DFT results

rVV10 predicts that Zr₂VS₄Te₂ (#8) has an E_form of -1.14 eV/atom.
GGA-PBEsol gives Y₃Cu₄Si₂ (#12) an E_form of -0.54 eV/atom.
TM predicts that Cs5AgBr4 (I4/mmm) (remark: doubtful: it includes the strain energy of another functional's geometry) has an E_form of -1.48 eV/atom.
r2SCAN+SOC predicts that Y7Pd2S2 (Imm2) (remark: doubtful: it includes the strain energy of another functional's geometry) has an E_form of -1.13 eV/atom.
OFR2 gives Sc2PdZn6 (C2/m) (remark: doubtful: it includes the strain energy of another functional's geometry) an E_form of -0.36 eV/atom.
r2SCAN+D3(BJ)+SOC predicts that cubic Cs₂NaAlF₆ (remark: doubtful: it includes the strain energy of another functional's geometry) has an E_form of -3.46 eV/atom.
GGA-PBEsol predicts that GdCoBC (#9) has an E_form of -0.39 eV/atom.
HSE gives SrI2-type europium diiodide (remark: doubtful: it includes the strain energy of another functional's geometry) an E_form of -1.92 eV/atom. Experiment gives EuI2 (P21/c) a formation enthalpy of -574.6 kJ/mol (298 K, Knudsen effusion).